Computed values

## KNaHgTe2 (space group P2/m)
DFT-r2SCAN results
computed Eg: 0.9 eV

## TiNb₂Sn (space group #131)
DFT-r2SCAN results
volume per atom: 18 Å³ per atom

## NaLaNiRuO₆ (space group #4), element: Na
r2SCAN+U results
binding energy averaged over all Na atoms in the crystal: 3.71 eV per atom
mean deinsertion voltage from the starting composition to the Na-free host: 3.71 V
volume change upon sodium uptake relative to the sodium-free structure: 1.5 %
E_hull of the fully Na-depleted phase (that phase excluded from the hull): 67 meV per atom
largest linear strain after removal of all sodium: 2.5 %

## LaTe₂ (space group #62)
DFT-PBE results
volume per atom: 32 Å³ per atom
lab value: LaTe2 (P4/nmm): volume = 31.74 Å³/atom (diffraction)

## AcSCl (space group #216)
DFT-r2SCAN results
formation energy per atom: -2.7 eV per atom

## ScNb2B4 (space group Immm)
DFT-r2SCAN results
G: 215 GPa
Young's modulus: 498 GPa

## Ti4FeSi3 (space group I4/mcm)
DFT-r2SCAN results
net magnetic moment μ: 0.1 μ_B/atom

## K₂CoI₄ (space group #121)
DFT-r2SCAN results
density: 3.66 g/cc
energy above the convex hull of competing phases: 25 meV per atom
energy of cohesion: 2.72 eV per atom